| crystal | space group | method | result | experiment |
|---|---|---|---|---|
| Ag2BiSn | P-6m2 | DFT (PBE) | ρ 9.312 g/cm3; mean nearest-neighbour (NN) spacing 3.044 Å; a 3.445 Å; lattice parameter c 9.428 Å; average distance from the Bi site to its 12 nearest neighbors 3.305 Å | - |
| H1 Li1 S1 | Ama2, #40 | DFT (r2SCAN) | ρ 1.421 g/cm3; mean nearest-neighbour (NN) spacing 1.721 Å; a 6.085 Å; cell length b 5.520 Å; lattice parameter c 5.568 Å; minimum nearest-neighbour distance for Li 2.478 Å | a = 6.157, b = 5.618, c = 5.515 Å (diffraction, on the paper's own axes); H1 Li1 S1 (P42/mmc): density = 1.38 g/cm³ |